Computed values

ordered Si₁.₅Ge₀.₅C (I4̄m2) (-3% biaxial strain parallel to (001)) was studied in PET-OMAD-S (machine-learned potential), where its energy relative to the unstrained structure equals 16.19 meV atom⁻¹ and its mean biaxial stress (tension positive) equals -6.498 GPa.
Al4NP2Sb (P-4m2) was studied in PBE, where its E_f equals -0.42 eV atom⁻¹.
Within PBE, bismuth scandate (R3m) (cell parameters taken from BiRuO₃) is found to have an average nearest-neighbor distance ⟨dNN⟩ of 2.028 angstrom and a Sc-site bond length averaged over the 6 nearest neighbours of 2.062 angstrom.
Within PBE0, Mn₂SeSO₈ (Amm2) (AFM, alternating (100) planes) is found to have a calculated Eg^dir of 5.242 eV and a maximum spin magnetic moment on a single atom of 4.600 Bohr magnetons.
Within PET-OMAD-S (machine-learned potential), YInAlN₃ (P3̄m1) (P3̄m1 ordered phase, 33% dissimilar pairs) is found to have a G_VRH of 89.70 GPa, a VRH-averaged elastic modulus E of 231.4 GPa, a highest Gamma-point phonon wavenumber of the calculated cell of 637.0 cm⁻¹, a configurational energy (P3m1 ordering taken as zero) of -0.455 meV atom⁻¹, a Poisson's ratio (Voigt–Reuss–Hill average) of 0.290 and a longitudinal sound velocity vl (polycrystalline) of 6.852 km s⁻¹.
CdHgNi4O8 (I-4m2) was studied in PBE, where its D_calc equals 7.016 g cm⁻³, its average nearest-neighbor distance ⟨dNN⟩ equals 1.984 angstrom, its lattice parameter a equals 5.953 angstrom, its unit-cell parameter c equals 9.025 angstrom and its Hg-site bond length averaged over the 4 nearest neighbours equals 2.210 angstrom.
Within r2SCAN, Al4PAs2Sb (Pmm2) (+3% biaxial strain in the (001) plane, other dimensions held) is found to have a calculated VBM–CBM gap of 1.16 eV.
Within LAK, Ta2TiVC4 (Pmmm) (remark: doubtful: it includes the strain energy of another functional's geometry) is found to have an E_f of -0.70 eV atom⁻¹.
Within PBEsol, ordered W₀.₅Mo₀.₅O₃ (P2₁) (shear strain of +2.25% between the [100] and [010] directions) is found to have an energy relative to the unstrained structure of 1.169 meV atom⁻¹ and a τ_shear of 1.265 GPa.
Within EAM (force field), CoCuAl₅ (Cm) (+1% biaxial strain parallel to (010)) is found to have an energy relative to the unstrained structure of 1.455 meV atom⁻¹ and a mean biaxial stress (tension positive) of 1.507 GPa.
sulvanite-type copper niobium sulfide was studied in r2SCAN, where its E_f equals -0.73 eV atom⁻¹.
AlBN₂ (Pm) (+2.4% biaxial strain parallel to (001)) was studied in rev-vdW-DF2, where its atomic volume equals 9.9 Å³ per atom.
Within PET-OMat-S (machine-learned potential), ordered Hf₁.₅Zr₀.₅N (Amm2) (at 15 gigapascals) is found to have an atomic volume of 14.6 Å³ per atom.
Mn₃PtNi₈ (C2/m) was studied in PBE, where its density of states within about 0.4 eV of the Fermi energy equals 0.956 states/eV per atom, its spin polarization near EF equals 8.92 % and its maximum spin magnetic moment on a single atom equals 3.181 Bohr magnetons.
Within r2SCAN, Nb₂RuPt (P4/mmm) (remark: doubtful) is found to have a density of states within about 0.2 eV of the Fermi energy of 0.755 states/eV per atom.
NiCu (P-6m2) (-1% biaxial strain in the (0001) plane) was studied in MEAM (force field), where its energy relative to the unstrained structure equals 2.662 meV atom⁻¹ and its mean biaxial stress (tension positive) equals -3.867 GPa.
Within PBE, Li8SnO6 (R-3) (remark: doubtful) is found to have a hole eff. mass (directional harmonic avg.) of 1.306 m₀.
Within PBEsol, Li₂Ca (Fd3̄m) is found to have an E_f of -0.02 eV atom⁻¹. As measured, Li2Ca (P63/mmc) has a formation enthalpy of -0.03006 eV/atom (solution calorimetry in liquid Sn).
Within r2SCAN, AgCrSnO₄ (Imma) is found to have a magnetic moment per atom of 0.00 Bohr magnetons per atom.
Within PBEsol, Ni₂MnHg (Fm3̄m) (cell parameters taken from Ni₂MnIn) (remark: without LO-TO splitting) is found to have a top zone-centre optical mode of 230 cm⁻¹.
paraelectric lithium niobate (R3̄c) (at 16 gigapascals) was studied in PBEsol, where its lattice parameter a equals 5.046 angstrom, its unit-cell parameter c equals 13.22 angstrom, its D_calc equals 5.054 g cm⁻³, its average nearest-neighbor distance ⟨dNN⟩ equals 1.869 angstrom, its shortest Li–neighbor distance in the first coordination shell equals 1.850 angstrom and its maximum distance from Li to its first-shell neighbors equals 1.850 angstrom. When LiNbO3 (R-3c) at ambient pressure is measured, a = 5.138, c = 13.499 Å (diffraction). When LiNbO3 (trigonal 3m, R3c) at ambient pressure is measured, the density is 4.64 g/cm³ (single crystal).
Within PBE, rubidium hydroxide (P2₁/m) (-0.8% biaxial strain parallel to (001)) is found to have a calculated Eg^dir of 3.041 eV.
ZrTiMo2Si4 (Pmm2) was studied in LAK (remark: doubtful: it includes the strain energy of another functional's geometry), where its E_f equals -0.22 eV atom⁻¹.
Within PBE, NaAg₄Br₅ (C2/m) (+2.4% biaxial strain parallel to (001)) is found to have an energy relative to the unstrained structure of 3.225 meV atom⁻¹ and a mean biaxial stress (tension positive) of 0.835 GPa.